Cs2ScInTe4 in C2 | PET-OMat-S (machine-learned potential) | cell volume per atom 46 A^3/atom
YPd2Sn in Fm-3m | PBEsol | cell volume per atom 19 A^3/atom [experimental value: volume 18.81 Å³/atom (diffraction)]
BiZn3ClI2 in Pm | r2SCAN+D4+SOC | cell volume per atom 32 A^3/atom
AlNiRuMn in F-43m | SCAN+rVV10 | cell volume per atom 12 A^3/atom
GaInSTe in P-3m1, biaxially strained by -1% in the (0001) plane | BEEF-vdW | cell volume per atom 30 A^3/atom
In4NPSb2 in I-4 | PET-OMat-S (machine-learned potential) | cell volume per atom 27 A^3/atom
Bi2Se3 in P-3m1 | r2SCAN+rVV10 | cell volume per atom 30 A^3/atom [experimental value: Bi2Se3 (R-3m): volume 28.38 Å³/atom (diffraction)]
Au5Sn in R32, at 5 GPa | r2SCAN | cell volume per atom 18 A^3/atom [experimental value: Au5Sn (R32) at ambient pressure: volume 17.88 Å³/atom (diffraction)]
W5Ti3 in Im-3m | r2SCAN | cell volume per atom 16 A^3/atom
Na2FrAsS4 in I-42m, biaxially strained by +2.25% in the (100) plane | r2SCAN | cell volume per atom 30 A^3/atom
Sc3InN4 in P-43m | SCAN+rVV10 | cell volume per atom 15 A^3/atom
Sr2PtP in Amm2 | vdW-DF2 | cell volume per atom 28 A^3/atom
D022 Pd3Ta in I4/mmm, biaxially strained by +3% in the (001) plane | EAM (force field) | cell volume per atom 16 A^3/atom [experimental value: unstrained Pd3Ta (I4/mmm): volume 15.01 Å³/atom (diffraction)]
Ga6N2P3As in P3m1, biaxially strained by +2% in the (0001) plane | MACE-MPA-0 (machine-learned potential) | cell volume per atom 19 A^3/atom
Pb9Te2Se in C2/m | BEEF-vdW | cell volume per atom 35 A^3/atom
3R-AlAgO2, at 1.5 gigapascals | HSE06 | cell volume per atom 11 A^3/atom [experimental value: AlAgO2 (P63/mmc) at ambient pressure: volume 11.09 Å³/atom (diffraction)]
2H-GaAs, biaxially strained by -0.5% in the (11-20) plane | PET-OMAD-S (machine-learned potential) | cell volume per atom 23 A^3/atom [experimental value: unstrained GaAs (F-43m): volume 22.59 Å³/atom (diffraction)]
Si7C in I-42m, at 7.5 gigapascals | MEAM (force field) | cell volume per atom 16 A^3/atom
L21 InPd2Zr | PET-OMAD-S (machine-learned potential) | cell volume per atom 17 A^3/atom
LaAu5 in P4/mmm | optB88-vdW | cell volume per atom 21 A^3/atom
Pd8Mn in I4/mmm | HSEsol | cell volume per atom 14 A^3/atom
Pt3Zn2Sb in P-3m1 | HSE06 (remark: doubtful: it relaxed to a cell whose proportions differ from the given one's by over 8%) | cell volume per atom 16 A^3/atom
Sb2O2Se in P21/m | r2SCAN+D3(BJ) | cell volume per atom 23 A^3/atom
MgCaSb in I4/mmm | HSE06 | cell volume per atom 27 A^3/atom